DFT results

crystal	space group	system	theory	remark	result	measured
Al$_{31}$ScC$_{16}$Se$_{8}$S$_{8}$	P1	-	r2SCANh	-	formation energy -0.67 eV per atom	-
(10$\bar{1}$0)-oriented V$_{5}$Ge$_{3}$B surface	P6$_{3}$/mcm	-	RPBE	on (10−10), nearest to V	barrier to splitting gaseous H2 in RPBE 0.14 eV	-
RbZr2(AsO4)3	R-3c	-	r²SCAN	-	depth of the self-trapped hole's level 2.54 eV; hole self-trapping energy 0.888 eV	-
(001)-oriented Th$_{2}$N$_{2}$Te surface	I4/mmm	-	r2SCAN+rVV10	-	ionization energy 6.00 eV	-
spinel Rh$_{2}$MnO$_{4}$	-	-	r2SCAN+rVV10	-	shear modulus 49 GPa; Young's modulus 136 GPa	-
HfGeO$_{4}$	I4$_{1}$/a	species: O2	r²SCAN	-	energy to give off O2 5.56 eV per molecule; mass that the first step gives off as O2 10.2 %	-
xilingolite (Bi$_{2}$Pb$_{3}$S$_{6}$)	-	-	r2SCAN+rVV10	-	bulk modulus 51 GPa	-
Co$_{3}$FeGe	R$\bar{3}$m	-	r²SCAN	-	magnetic moment 1.45 μB per atom	-
AlIn$_{3}$O$_{6}$	R$\bar{3}$	-	r2SCAN+rVV10	-	density 6.61 g/cm³; energy above competing phases 24 meV/atom; cohesive energy 5.11 eV/atom	-
(116)-oriented AlIn$_{2}$N$_{3}$ surface	I$\bar{4}$m2	-	r2SCAN+rVV10	-	ionization energy 5.32 eV	-
Zn2SnO4	P4122	-	r²SCAN	-	hole self-trapping energy 0.427 eV; depth of the self-trapped hole's level 1.09 eV	-
bixbyite In$_{2}$O$_{3}$	-	Co interstitial defect (Co$_{\mathrm{i}}$)	the study of a defect (r2SCAN, against HSE06's band edges)	-	defect's formation energy in mid-gap, under the growth that favours it 0.30 eV; interstitial's formation energy in mid-gap, from its element 0.30 eV	-
(11$\bar{2}$0)-oriented Mg$_{2}$BaP$_{2}$ surface	P$\bar{3}$m1	-	r2SCAN+rVV10	-	semilocal ionisation energy 4.21 eV; semilocal electron affinity 2.77 eV	-
(001)-oriented Nb$_{2}$Ti$_{3}$C$_{4}$ surface	C2/m	-	r²SCAN	-	work function 3.42 eV	-
(10$\bar{1}$2)-oriented Ni$_{3}$O$_{5}$H$_{4}$ surface	P$\bar{3}$m1	-	r2SCAN+U+rVV10	-	surface energy 0.91 J/m²	-
W$_{12}$TiAl$_{7}$O$_{48}$	P1	-	HSE06	-	calculated band gap 2.38 eV	-
Zn$_{2}$Eu$_{2}$As$_{3}$	C2/m	-	r2SCAN+rVV10	-	volume 22.4 Å³ per atom	volume = 23.24 Å³/atom (173 K, diffraction)
AlIn$_{3}$P$_{4}$	I$\bar{4}$2m	-	HSE06	-	complexity factor of the holes in HSE06 1.4; hole mass in HSE06, in the lightest direction 0.58 mₑ; hole mass in HSE06, in the heaviest direction 0.67 mₑ; least vertical distance from the holes' band to the next, near its edge, in HSE06 0.03 eV; assured complexity factor of the holes in HSE06 1.4; assured density-of-states mass of the holes in HSE06 0.75 mₑ	-
A15 Mo3Al	Pm-3n	(110) surface	r²SCAN	-	surface energy 3.05 J/m²	-
BiLuS$_{3}$	R3c	-	r²SCAN	-	density 6.24 g/cm³; energy above competing phases 29 meV/atom; cohesive energy 4.44 eV/atom	-
TaRb$_{3}$Se$_{4}$	Pnma	-	DD-r2SCANH with spin-orbit coupling	-	calculated band gap 4.12 eV	-
Be8Ge8BiAs3P12	C2	-	r2SCANh	-	calculated band gap 1.22 eV	-
GaRbO$_{2}$	Pbca	-	r²SCAN	-	magnetic moment 0.00 μB per atom	-
PdCsTe	C2/m	-	r²SCAN	-	shear modulus 8 GPa; Young's modulus 21 GPa	-
Td-WTe$_{2}$	-	-	optB86b-vdW	-	density 9.32 g/cm³; energy above competing phases -68 meV/atom; states at Fermi level 0.19 per eV per atom	density = 9.44 g/cm³ (orthorhombic)
Rh$_{2}$ThPr	Amm2	-	r²SCAN	-	shear modulus 22 GPa; Young's modulus 62 GPa	-
Hg$_{7}$Ca$_{2}$	P$\bar{3}$m1	-	r²SCAN	-	bulk modulus 41 GPa	-
(1$\bar{1}$2)-oriented BiLaSrBaO$_{6}$ surface	P$\bar{1}$	-	r²SCAN	-	surface energy 0.87 J/m²	-
BaLiSb	P6$_{3}$/mmc	-	r2SCAN+rVV10	-	energy of the cheapest swap of two unlike atoms 2.68 eV	-
(150)-oriented Ti$_{3}$GeN surface	Cmcm	-	r2SCAN+rVV10	-	surface energy 2.36 J/m²	-
La2NiCoO6	R-3	-	HSE06	-	calculated band gap 1.71 eV	-
TaLiO$_{3}$	Pnma	-	HSE06	-	volume 10.3 Å³ per atom	TaLiO3 (R3c): volume = 10.56 Å³/atom (diffraction)